DFT results

## rock salt FK (110) surface, 15.0 Å slab
HSE06@PBE results
calculated energy band gap: 6.67 eV
experiment: bulk FK (Fm-3m): band gap = 10.8 eV

## InSn (010) surface (space group C2/m, no. 12), 5.1 Å slab
PBEsol results
remark: doubtful
average DOS within approximately ±0.2 eV of the Fermi level: 0.453 states/eV per atom

## CaCdS2O8 (space group Amm2), (010) surface, 6.9 Å film
HSE06@PBE results
EA: 3.15 eV

## Mg8SiGe3 (space group Pm-3m)
PET-OMat-S (machine-learned potential) results
formation enthalpy: -0.24 eV per atom

## BiFe2SbTa2 (space group P-4m2, no. 115)
MACE-MPA-0 (machine-learned potential) results
alloy formation enthalpy from the F-43m parent compounds TaFeSb and TaFeBi: -0.674 meV per atom

## α-HgI2 (space group P4_2/nmc, no. 137)
r2SCAN+D3(BJ) results
volume per atom: 40.9 Å3/atom
experiment: volume = 39.46 Å³/atom (diffraction)

## Nb2PdS6 (space group C2/m, no. 12), two-dimensional (2D) nanosheet, 1-layer
vdW-DF-cx results
energy of cleavage: 0.44 J/m2

## Cu2MnGeS4 (space group Pmn21)
LDA results
highest spin moment of any atom: 4.248 Bohr magnetons
experiment: ordered moment = 4.3 μB (for Mn, neutron diffraction)